DFT results

formula; symmetry; system; lab value; theory; remark; result
HfNbCoSi2; #12; +3% biaxial strain in the (010) plane, other dimensions held; -; PET-OMat-S (machine-learned potential); -; "energy difference ΔE with respect to the unstrained lattice 32.24 meV/atom; ⟨σ∥⟩ (tension positive) 10.75 GPa"
UPd2Si2; I4/mmm; +3.6% biaxial strain in the (001) plane, other dimensions held; -; LDA (VWN); -; net spin moment 0.00 μB per atom
MoPd9Au2; #139; -; -; MACE-MPA-0 (machine-learned potential); -; "single-crystal elastic constant C44 86.98 GPa; VRH Poisson's ratio 0.335; longitudinal sound velocity vl (polycrystalline) 4.387 km s⁻¹; aggregate shear-wave velocity VS 2.186 km s⁻¹; ΘD (elastic) 291.2 K"
C5FeO5; #15; +2% biaxial strain in the (001) plane; -; HSE06+D3; -; "calculated minimum direct band gap 4.944 eV; energy difference ΔE with respect to the unstrained lattice 0.278 meV/atom; ⟨σ∥⟩ (tension positive) 0.235 GPa"
NiRhAl4; #65; -; -; mBEEF; doubtful: it includes the strain energy of another functional's geometry; E_f -0.71 eV per atom
ScAgIn2; Pm-3m; -; -; r²SCAN; -; E_f -0.25 eV per atom
As2O3; #114; -; As2O3 (P21/c): volume = 16.34 Å³/atom (298 K, diffraction); MS2; -; volume per atom 16.7 A^3/atom
FePt3Pd12; P4/mmm; at 5 GPa; -; EAM (force field); -; volume per atom 14.2 A^3/atom
H4MnAs3NS6; #146; -; -; PBEsol+DMFT; -; "largest lasting magnetic moment of any d shell in the paramagnetic regime 4.810 μ_B; largest instantaneous d-electron local moment 4.830 μ_B"
AgIn3As2Te2; P-4m2; +1.5% shear strain between [001] and [100]; -; PET-OMat-S (machine-learned potential); -; "energy difference ΔE with respect to the unstrained lattice 0.545 meV/atom; shear component of the stress tensor 0.359 GPa"
CaYPd2As2; #164; -; -; r²SCAN; -; E_f -1.21 eV per atom
AgAlZrTe4; #82; -; -; PBEsol; -; CBM effective mass 0.53 m_e
Sc5Cu4Al; P4/mmm; +4.5% uniaxial strain along [100], other dimensions held; -; HISS; -; calculated energy gap 0.00 eV
BeHgZn2Te4; #160; -; -; PBEsol; -; "single-crystal elastic constant C13 30.90 GPa; single-crystal elastic constant C33 97.75 GPa; single-crystal elastic constant C44 19.54 GPa; VRH Poisson's ratio 0.305; longitudinal sound velocity vl (polycrystalline) 3.537 km s⁻¹; aggregate shear-wave velocity VS 1.874 km s⁻¹"
Na2MgBr2Cl2; #139; -; -; LDA; -; CBM effective mass 0.33 m_e
YAgSSe; #4; at 4 GPa; -; mTASK; -; CBM effective mass 0.42 m_e